Computed values

monoclinic BiSbSeTe₂ in C2/m, sheet, 1L; r2SCAN+D3(BJ) (remark: doubtful); directionally averaged hole effective mass (harmonic mean): 0.268 m₀
KMgZn3AsO3 in Amm2; PBE (remark: doubtful); directionally averaged hole effective mass (harmonic mean): 0.319 m₀
monoclinic GaAl₅PSb₂As₃ in Pm; PBE; directionally averaged hole effective mass (harmonic mean): 0.181 m₀; mixing energy relative to GaAl₅PAs₅ and GaAl₅PSb₅ in the Pm structure: 25.75 meV/atom
monoclinic Al₂TaNbO₈ in Cm; PBE (remark: doubtful); directionally averaged hole effective mass (harmonic mean): 1.325 m₀
monoclinic HfPtS₂Se₂ in Pm; r2SCAN+D3(BJ); directionally averaged hole effective mass (harmonic mean): 1.049 m₀
monoclinic WSSe in Cm; r2SCAN+D3(BJ); directionally averaged hole effective mass (harmonic mean): 0.741 m₀
Al4GaAs5 in Cm; LAK; directionally averaged hole effective mass (harmonic mean): 0.254 m₀
monoclinic ordered In₀.₇₅Ga₀.₂₅Se in Pm; PBE+D3(BJ) (remark: doubtful: the gap is so narrow that the bands may be inverted); directionally averaged hole effective mass (harmonic mean): 0.110 m₀
orthorhombic ZnTiO₃ (zinc metatitanate) in Pna2₁; PBE; directionally averaged hole effective mass (harmonic mean): 2.323 m₀; arithmetic mean of the Voigt and Reuss shear moduli: 55.87 GPa; E_VRH: 128.0 GPa; Hill-averaged Poisson ratio: 0.145; v_L (polycrystal): 5.122 km s⁻¹
RbAuIBr2 in P-1; PBEsol (remark: doubtful: the gap is so narrow that the bands may be inverted); directionally averaged hole effective mass (harmonic mean): 0.172 m₀
cubic Cu₄SO in P4̄3m; PBE+U; directionally averaged hole effective mass (harmonic mean): 0.621 m₀
monoclinic ordered Hf₀.₅Zr₀.₅Cl₄ in P2; revPBE (remark: doubtful); directionally averaged hole effective mass (harmonic mean): 2.139 m₀
CdI2-type magnesium diiodide; PBE+D3(BJ); directionally averaged hole effective mass (harmonic mean): 0.685 m₀
tetragonal InSiGeNbO₈ in I4̄m2; LDA (remark: doubtful); directionally averaged hole effective mass (harmonic mean): 1.603 m₀
rhombohedral tungsten(IV) sulfide; LDA; directionally averaged hole effective mass (harmonic mean): 0.666 m₀ [measured: WS2 (single layer, P63/mmc): hole mass = 0.4 m_e (monolayer, film, 110 K, ARPES)]
rhombohedral BiScSTe₂ in R3m, sheet, 1L; PBE+D3(BJ); directionally averaged hole effective mass (harmonic mean): 0.383 m₀